DFT results

Compound; Symmetry; System; Theory; Calculated VBM–CBM gap [eV]; measured
AlH3 (aluminum hydride); Pnnm; ε_[100] = +2%, uniaxial; vdW-DF; 3.3; unstrained AlH3 (R-3c): optical gap = 3.72 eV (powder, UV-vis diffuse reflectance absorption edge)